First-principles data

formula	symmetry	system	functional	result	experiment
trigonal Sn2Sb2Te5	P-3m1, trigonal	-	rev-vdW-DF2	volume 32.5 Å³ per atom	-
triclinic ordered GaSb0.5As0.5	P1, triclinic	Cm-type order, 58% pairs of dissimilar atoms	PET-OMat-S (machine-learned potential)	relative energy E_rel (reference: P3m1 ordering) -5.515 meV/atom	-
cubic Mn2CoGe	F-43m, cubic	-	rSCAN	magnetization M 2.23 μB per atom	saturation moment per atom 0.7475 μB (polycrystal, 5 K, SQUID)
orthorhombic LaTeO	Cmce, orthorhombic	biaxially strained by +1.5% in the (001) plane, cell otherwise fixed	r2SCAN	density of states within about 0.4 eV of the Fermi energy 0.180 states/eV per atom; E(ε) − E(0) 5.159 meV/atom; half-trace of the in-plane stress tensor (compression negative) 2.373 GPa	-